DFT results

YTe₂ [#129] / r²SCAN (remark: doubtful) / density of electronic states g(E) within roughly 0.4 eV on either side of the Fermi level 0.158 states/eV per atom
TaK₃S₄ [#215] / GGA-PBEsol (remark: without LO-TO splitting) / ω_max(Γ) 427 cm⁻¹
Ni₂RuMo [#25] / revTPSS / E_form 0.0 eV/atom
NiAgTe₂ [#166] / GGA-PBEsol / wavenumber of the lowest-lying optical phonon at the Brillouin zone centre (negative if imaginary) 73.15 cm⁻¹ / phonon contribution to the basal-plane electrical resistivity at 300 K 17.89 μΩ cm / phonon-limited resistivity along the c axis at 300 K 24.50 μΩ cm / λ 0.570 / mean free path l_e of conduction electrons at 300 K 5.577 nm
AgRbSiF₆ [#149] / GGA-PBEsol / V/N 17 Å³/atom
NbY₆S₁₂ [#148] / HSE / calculated E_g 0.0 eV
lithium iodide [#164], [11̄00] axis strained by +1%, remaining dimensions unchanged / DD-r2SCANH / calculated direct band gap 6.668 eV [measured: unstrained LiI (Fm-3m): band gap 5.9 eV]
Pt₈NiFe [#10] / r²SCAN / bulk elastic modulus 250 GPa
InAl3P4 [P-4m2], at 2 GPa / r²SCAN / volume change -2.217 %
ScNbO4 [C2/m], +2.4% biaxial strain in the (001) plane / HSE / maximum first-shell bond length around niobium 2.268 Å / (001) out-of-plane strain -1.376 %
LaIrAl5 [P4/mmm] / LDA / V/N 19 Å³/atom
zinc-blende CdTe [F-43m], -0.8% uniaxial strain along [110] / GGA-PBEsol / V/N 34 Å³/atom [measured: unstrained CdTe (F-43m): volume 34.01 Å³/atom (diffraction)]
GaInO₃ [#36], uniaxial strain ∥ [100]: -0.75% / r2SCAN+D3(BJ) / maximum first-shell bond length around gallium 1.970 Å / average lateral strain 0.373 %
CdK₂FCl₃ [#71] / LDA / V/N 24 Å³/atom
Mo₅V₂Ta [#139], cell parameters taken from TaNb₂Mo₅ / HISS / density of electronic states g(E) within roughly 0.2 eV on either side of the Fermi level 0.490 states/eV per atom
Pt₃Pd₃La₄Y₂ [#139] / r²SCAN / V/N 23 Å³/atom
PtAg₃Mg₄Sb₄ [#215] / GGA-PBEsol / V/N 22 Å³/atom
beryllium telluride [#136], uniaxial strain ∥ [110]: +2% / r²SCAN / calculated E_g 2.2 eV [measured: unstrained BeTe (F-43m): band gap 2.8 eV (indirect)]
AgLaMgNa [#216] / r2SCAN+rVV10 / E_form 0.0 eV/atom
Pb₂HgBeAs₄ [#121] / PET-MAD-S 1.6 (machine-learned potential) / elastic stiffness constant C44 35.03 GPa / polycrystalline Poisson's ratio ν (Hill average) 0.283 / polycrystalline P-wave velocity 3.549 km/s / transverse sound velocity v_t of the polycrystalline aggregate 1.951 km/s / Debye characteristic temperature from elastic data 217.1 K
Ba₂Ag₂AsBi [#187] / HSE (remark: without LO-TO splitting) / ω_max(Γ) 148 cm⁻¹
calcium difluoride [#58] / PBEsol+D3 / calculated E_g 6.8 eV [measured: CaF2 (Fm-3m): band gap 11.92 eV]
In₂AgCuS₄ [#82] / WC / V/N 22 Å³/atom
PtPdBr₆ [#148], cell parameters taken from NiPtBr₆ / GGA-PBEsol (remark: doubtful: a missing or small moment may come from starting with too little spin, or none) / wavenumber of the lowest-lying optical phonon at the Brillouin zone centre (negative if imaginary) 51.27 cm⁻¹
NaRb₂P [#194] / DD-RSH-CAM / calculated direct band gap 1.158 eV
BaAg2PtSi [I4mm] / HSE / calculated E_g 0.0 eV
MgLuYAl [F-43m], on the lattice of MgLaYAl / LDA / calculated E_g 0.0 eV
Cu3As [Pm-3m] / SevenNet-l3i5 (machine-learned potential) (remark: without LO-TO splitting) / ω_max(Γ) 347 cm⁻¹
Mg₂Si₂PSbAs₂ [#5] / GGA-PBEsol / wavenumber of the lowest-lying optical phonon at the Brillouin zone centre (negative if imaginary) 65.35 cm⁻¹
GaCuAg [#187] / GGA-PBEsol / V/N 15 Å³/atom
Ga₂ScZr₆O₃ [#12] / r2SCAN+D3(BJ)-ATM / E_form -1.5 eV/atom
η-Sn₄Au [#68] / LDA (VWN) / density of electronic states g(E) within roughly 0.2 eV on either side of the Fermi level 0.452 states/eV per atom